Calculated properties

ordered CdS0.5Se0.5 [P3m1], +1.5% uniaxial deformation along [11-20] | PBE0@PBE | computed band gap: 2.30 eV
CoFe [C2/m] | PBE | density of states within about 0.2 eV of the Fermi level: 0.735 states/eV per atom | spin polarisation near the Fermi level: -59.10 % | largest spin moment on one atom: 2.697 μB; vs experimental value: Fe0.5Co0.5 (B2, Pm-3m): ordered moment = 3 μB (for Fe, ordered alloy, approximate value, polarised neutron diffraction)
ordered CdS0.8Se0.2 [Imm2], -1.2% uniaxial deformation along [001] | PBEsol | volume: 25.4 Å³/atom
FeB-type TiSi [Pnma], +2% uniaxial strain along [001], other dimensions held | PBE | computed band gap: 0.00 eV; vs experimental value: unstrained TiSi (Pnma): band gap = 0 eV (metallic, no gap)
Li2AuAgSn2 [P-6m2], (0001) biaxial strain, ε = -1% | RPBE+D3 | density of states within about 0.2 eV of the Fermi level: 0.277 states/eV per atom | energy relative to the unstrained cell: 2.116 meV/atom | mean in-plane stress, positive in tension: -1.723 GPa
AlB3P4 [P-43m], +1.5% uniaxial deformation along [111] | HSE06 | computed smallest direct gap: 1.527 eV
InAlO3 [R32], +1.5% uniaxial deformation along [0001] | r²SCAN (remark: doubtful) | hole mass (harmonic mean over directions): 1.734 m_e
B1 lead monotelluride, -2.4% uniaxial deformation along [001] | GFN1-xTB (tight binding) (remark: without LO-TO splitting) | top optical phonon: 69 cm-1; vs experimental value: unstrained PbTe (Fm-3m): highest zone-centre phonon = 31.69 cm⁻¹ (300 K, zone-centre TO phonon)
Ba2Fe7Cd3O14 [C2/m] | PBE+U | net moment: 0.00 μB/atom
Au4SnBi [R3], pressure: 8 GPa | PBE | volume: 20.1 Å³/atom
Fe3TlTe3 [P6_3/m], +2% uniaxial deformation along [0001] | PBEsol | net moment: 0.87 μB/atom
Hg3S2Se [C2], (001) biaxial strain, ε = +2% | HSE06@PBE | computed smallest direct gap: 1.709 eV